DFT-PBE predicts that γ-MgH2 in Pbcn (+1% biaxial strain in the (001) plane) has a static εr of 11.0.

DFT-r2SCAN predicts that MnYTeO6 in C2/c has a magnetization M of 0.44 μ_B/atom.

DFT-PBE predicts that ordered Nb0.5Ta0.5P in P-6m2 (-2% uniaxial strain along [1-100]) has an a-axis lattice constant of 3.280 Å, a lattice constant c of 6.713 Å, a density of 8.806 g cm⁻³, a mean nearest-neighbour distance of 2.533 Å, a min. Ta–1NN distance of 2.533 Å and a maximum first-shell Ta–neighbour separation r_max of 2.543 Å.

vdW-DF predicts that InAg2 in Amm2 has a volume of 21.7 Å^3/atom.

rigid-ion Morse (force field) predicts that zirconia (ZrO2) in P42/nmc (-2.4% biaxial strain in the (001) plane) (remark: doubtful) has a ΔE vs. the undeformed cell of 31.34 meV per atom and an average in-plane stress (tensile positive) of -19.78 GPa.

rSCAN predicts that Al2GaBN4 in Pm (remark: doubtful: it includes the strain energy of another functional's geometry) has an E_form of -1.08 eV per atom.

EAM (force field) predicts that Al2CoTi in P4/mmm has a minimum optical phonon frequency ω_min at the Γ point (imaginary modes negative) of 153.1 cm-1.

PBE+U predicts that CaAgFeF6 in P-31c has a highest spin magnetic moment among all atomic sites of 4.430 Bohr magnetons.

DFT-r2SCAN predicts that Ge2BiSb3Te8 in Cm (at 3 GPa) has a maximum first-shell Sb–neighbour separation r_max of 3.207 Å and a change in cell volume of -7.250 %.

DFT-r2SCAN gives anti-K2NiF4-type Ca4Sb2O (-2% biaxial strain in the (001) plane) a minimum optical phonon frequency ω_min at the Γ point (imaginary modes negative) of 36.83 cm-1.

rVV10 predicts that GeBi2Te4 in R-3m has a volume of 33.9 Å^3/atom. In experiments on it, the volume is 29.61 Å³/atom (diffraction).

rigid-ion Morse (force field) gives Mg2Zn3O5 in R-3m (+1% uniaxial strain along [11-20]) a ΔE vs. the undeformed cell of 0.773 meV per atom and a uniaxial stress (+ tensile, − compressive) of 2.654 GPa.